1. germanium monophosphide (GeP), freestanding sheet, -1.2% in-plane biaxial strain: HSE06@PBE calculated band gap Eg 2.30 eV
2. Sn3Ge5 (space group Pm): DFT-r2SCAN volume 27.5 Å3/atom
3. Ni3O4 (space group Fd-3m): DFT-PBE (remark: doubtful) density of states N(E) averaged over approximately EF ± 0.4 eV 0.694 states/eV per atom
4. SnPb2O3 (space group P21/m): rev-vdW-DF2 electron effective mass 0.32 m_e
5. TiSe2O6 (space group P21/c), (100)-plane biaxial strain: -3%: DFT (LDA) calculated Eg^dir 2.409 eV
6. Al3ScLa2O9 (space group P-3m1): DFT-PBE (remark: without LO-TO splitting) ω_max(Γ) 799 1/cm
7. 2H-WSSe: PBE+D3(BJ) ρ_calc 8.814 g cm⁻³, ⟨dNN⟩ 2.452 Å, cell length a 3.214 Å, unit-cell parameter c 12.42 Å, average of the 6 shortest interatomic distances from the W site 2.471 Å
8. CuPt-ordered Ga2PAs (space group R3m): DFT-PBE lowest optical-branch frequency at the BZ center (negative for an imaginary mode) 69.06 1/cm
9. Ge2Ga2Te5 (space group P-3m1): PET-OMat-S (machine-learned potential) (remark: doubtful: it includes the strain energy of another functional's geometry) ΔEf -0.13 eV per atom
10. calcite-type scandium orthoborate (space group R-3c), under +3.6% shear between [0001] and [1-100]: revPBE energy relative to the unstrained structure 2.956 meV atom⁻¹, shearing stress (τ) 2.496 GPa
11. V2CrNbTa2C4 (space group Pm): AM05 net spin moment 0.00 μB/atom
12. Ni3Co3FeMn (space group P4mm), (001)-plane biaxial strain: +1.5%: DFT-PBEsol density of states N(E) averaged over approximately EF ± 0.2 eV 1.179 states/eV per atom, spin polarisation near the Fermi level -2.96 %, largest atomic spin magnetic moment 2.652 μ_B, energy relative to the unstrained structure 3.432 meV atom⁻¹, average in-plane stress (tensile positive) 3.618 GPa
13. tetragonal lead(II) titanate, +2.4% uniaxial deformation along [110]: AM05 energy relative to the unstrained structure 3.312 meV atom⁻¹, stress along the uniaxial loading direction (positive for tension) 3.252 GPa
14. CrAuAgO3 (space group C2/c): PBE+U largest atomic spin magnetic moment 2.910 μ_B
15. scandium(III) phosphate (ScPO4) (space group I-4): DFT-PBE (remark: without LO-TO splitting) ω_max(Γ) 1060 1/cm
16. W3Ti (space group C2/m), +2% strain along the [010] axis, no transverse cell relaxation: EAM (force field) energy relative to the unstrained structure 8.151 meV atom⁻¹, stress along the uniaxial loading direction (positive for tension) 7.873 GPa
17. InGaNAs (space group P3m1): DFT-PBE volume 19.8 Å3/atom
18. Ta5MoC3N3 (space group P3m1), +1% uniaxial strain along [11-20]: DFT-PBEsol cell length a 2.983 Å, unit-cell parameter c 16.36 Å, ρ_calc 14.12 g cm⁻³, ⟨dNN⟩ 2.180 Å, smallest first-neighbour distance of tantalum 2.171 Å, longest Ta bond length in the first coordination shell 2.246 Å
19. WAlCP (space group P3m1): WC density of states N(E) averaged over approximately EF ± 0.2 eV 0.535 states/eV per atom, ⟨vF⟩ 5.832 10⁵ m/s
20. TaW3Si5 (space group Cm): DFT-PBEsol calculated band gap Eg 0.00 eV
21. CuSnPF (space group P4/mmm), under +3% shear between [001] and [100]: DFT-PBE density of states N(E) averaged over approximately EF ± 0.2 eV 0.151 states/eV per atom, ⟨vF⟩ 11.78 10⁵ m/s, energy relative to the unstrained structure 1.038 meV atom⁻¹, shearing stress (τ) 0.622 GPa
22. Ga2ScBN4 (space group Pm): DFT-HSE06 calculated Eg^dir 3.409 eV
23. Al2CoB6 (space group R-3m): MACE-MPA-0 (machine-learned potential) (remark: not the ground state; without LO-TO splitting) ω_max(Γ) 701 1/cm
24. NbCoSe4 (space group P-6m2): DFT-PBE (remark: doubtful: it includes the strain energy of another functional's geometry) ΔEf -0.47 eV per atom
25. MoNbAl4 (space group P2): DFT-PBE density of states N(E) averaged over approximately EF ± 0.4 eV 0.765 states/eV per atom
26. ordered W0.2Mo0.8As0.8P0.2 (space group Cm), (001)-plane biaxial strain: +1.6%: DFT (LDA) density of states N(E) averaged over approximately EF ± 0.2 eV 0.462 states/eV per atom, energy relative to the unstrained structure 10.71 meV atom⁻¹, average in-plane stress (tensile positive) 6.645 GPa
27. Hf2VO6 (space group P-3m1): DFT-PBEsol net spin moment 0.11 μB/atom
28. PbCd5Se6 (space group P-3m1): DFT-PBEsol ρ_calc 7.452 g cm⁻³, ⟨dNN⟩ 2.825 Å, cell length a 4.024 Å, unit-cell parameter c 19.75 Å, average of the 6 shortest interatomic distances from the Pb site 2.998 Å
29. B1 strontium monoselenide, (001)-plane biaxial strain: +3%: DFT-PBEsol volume 31.3 Å3/atom [measured: unstrained SrSe (Fm-3m): volume 30.23 Å³/atom (diffraction)]
30. Sn5O6 (space group P21/c), +2.4% uniaxial deformation along [001]: vdW-DF-cx directionally averaged hole effective mass (harmonic mean) 0.773 m_e
31. InAl3Sb4 (space group Pmm2): DFT-r2SCAN ΔEf 0.08 eV per atom
32. Th2Cu (space group I4/mcm): PET-OMat-S (machine-learned potential) volume 25.7 Å3/atom [measured: volume 26.00 Å³/atom (diffraction)]